Calculated properties

Formula, Space group, Case, Method, Theoretical bandgap [eV], experimental value
chalcopyrite MgSiP2, I-42d, +0.75% shear strain between [100] and [001], HSE06, 2.0, unstrained MgSiP2 (I-42d): band gap 2.2 eV
AlP, P42/mnm, +3% uniaxial strain along [001], HSE06, 2.1, "unstrained AlP (zincblende, F-43m): band gap 2.41 eV (298 K, indirect)"